Simulation summary

* triclinic PbSnC₄N₂H₁₆I₆ (P1): HSE06 with spin-orbit coupling HSE06 spin-splitting energy ΔE at the CBM 212 meV, linear spin-splitting coefficient at the conduction band minimum (HSE06) 2.19 eV Å, Rashba contribution to the spin texture at the conduction band edge (HSE06) 51 %, HSE06 single-axis weight of the spin polarisation at the bottom of the conduction band 75 %, overall single-axis fraction of the CBM spin texture (HSE06) 51 %, valley splitting energy at the top of the valence band with the HSE06 hybrid functional 0.000 meV
* Si2Te3 (C2/c): AMSET without the carriers' screening of phonons (r2SCAN's bands fitted to HSE06's, with spin-orbit coupling) electron mobility at 600 K (AMSET) 21 cm² V⁻¹ s⁻¹, maximum n-type power factor at 600 K (AMSET) 22.0 μW/(cm K²), n-type Seebeck coefficient S (10¹⁹ cm⁻³, 600 K, AMSET) -510 μV K⁻¹, maximum n-type thermoelectric figure of merit at 600 K for an assumed κL 0.99, μe (AMSET, 600 K, second-best axis) 10 cm² V⁻¹ s⁻¹, Fröhlich scattering rate for electrons in the pristine material at 600 K 64.8 per ps
* orthorhombic ZrSnTe₃ (Pnma): r2SCAN+rVV10 r2SCAN phonon thermal conductivity in the a direction at room temperature from Boltzmann transport theory 0.49 W m-1 K-1, r2SCAN lattice thermal conductivity κL in the b direction at room temperature from the phonon Boltzmann equation 2.21 W m-1 K-1, lattice thermal conductivity along [001] at room temperature obtained by solving the BTE with r2SCAN force constants 0.46 W m-1 K-1, phonon mean free path at 50% cumulative lattice thermal conductivity at room temperature (BTE, r2SCAN) 15.5 nm, isotopically pure average lattice thermal conductivity at room temperature (r2SCAN, BTE) 1.07 W m-1 K-1, proportion of heat-carrying phonon scattering due to four-phonon interactions in an r2SCAN BTE calculation at room temperature 15.8 %
* rhombohedral Y₃C₂Cl₂ (R3̄m): r2SCAN+D4 volume 20.2 Å3/atom
* monoclinic CrSb₂ (chromium diantimonide) (C2/c): DFT-r2SCAN bulk modulus 49 GPa [lab value: CrSb2 (I4/mcm): bulk modulus 77 GPa (synchrotron powder XRD in a diamond anvil cell)]
* orthorhombic ZnSi₂B₁₂ (Pnma), temperature: 300, grain: 20: Boltzmann equation in PET-MAD, on a structure that the potential relaxed and DFT didn't mean lattice thermal conductivity κL at room temperature (BTE, machine learning potential) 4.14 W m-1 K-1, κL along the highest-κL direction (BTE, MLIP, 300 K) 5.50 W m-1 K-1, MLIP-BTE phonon thermal conductivity at room temperature, minimised over all directions 2.94 W m-1 K-1, highest-to-lowest directional ratio of lattice thermal conductivity κl at room temperature obtained by solving the BTE with a machine learning potential (MLP) 1.87, average lattice thermal conductivity without isotope scattering at room temperature from the Boltzmann transport equation with a machine-learned interatomic potential 4.47 W m-1 K-1, mean relative phonon linewidth at room temperature (BTE, machine-learning potential) 2.01 %
* monoclinic Y₂AlTeSeBr₃Cl₂ (C2): DFT-r2SCAN density 3.50 g/cm3, signed distance to the hull of all other phases (positive above) 26 meV/atom, cohesive energy 4.22 eV per atom
* rhombohedral TiWRe₂ (R3̄m): DFT-PBEsol density 16.79 g/cm3, signed distance to the hull of all other phases (positive above) 35 meV/atom, D(EF) 0.34 per eV per atom
* trigonal GaAlSi₂As₂ (P3m1), temperature: 300: Boltzmann equation in r2SCAN average lattice thermal conductivity at room temperature (r2SCAN) 46.2 W m-1 K-1, lowest directional κL at room temperature (r2SCAN, phonon BTE) 34.24 W m-1 K-1, r2SCAN Boltzmann-transport lattice thermal conductivity anisotropy (highest/lowest direction) at room temperature 1.52, mean relative spectral width of the phonon modes at room temperature from Boltzmann transport theory at the r²SCAN level 0.33 %, relative coherence contribution to the lattice thermal conductivity at room temperature (BTE, r2SCAN) 0.29 %
* As2Te2Se (P21/c): r2SCAN+rVV10 density 5.55 g/cm3, cohesive energy 2.79 eV per atom
* monoclinic Mg₃Sb₂ (trimagnesium diantimonide) (C2/m): DFT-r2SCAN bulk modulus 41 GPa [lab value: Mg3Sb2 (trigonal CaAl2Si2-type, P-3m1): bulk modulus 38 GPa (300 K, equation of state fit to powder XRD)]
* monoclinic Li₂BeSnTe₄ (Pc): r2SCAN+rVV10 calculated VBM–CBM gap 1.30 eV
* orthorhombic Rb₃As₉P₂ (Pbcn): DD-r2SCANH with spin-orbit coupling calculated VBM–CBM gap 2.58 eV
* orthorhombic BaZnSiO₄ (barium zinc orthosilicate) (Pna2₁): DFT-r2SCAN magnetic moment 0.00 μB per atom
* rhombohedral PbBi₂S₄ (R3̄m), spin-restricted: DFT-r2SCAN shear modulus 16.9 GPa, Young's modulus 41.8 GPa
* monoclinic Ta₄O (C2/m), (110) facet: DFT-PBEsol vacuum work function 4.48 eV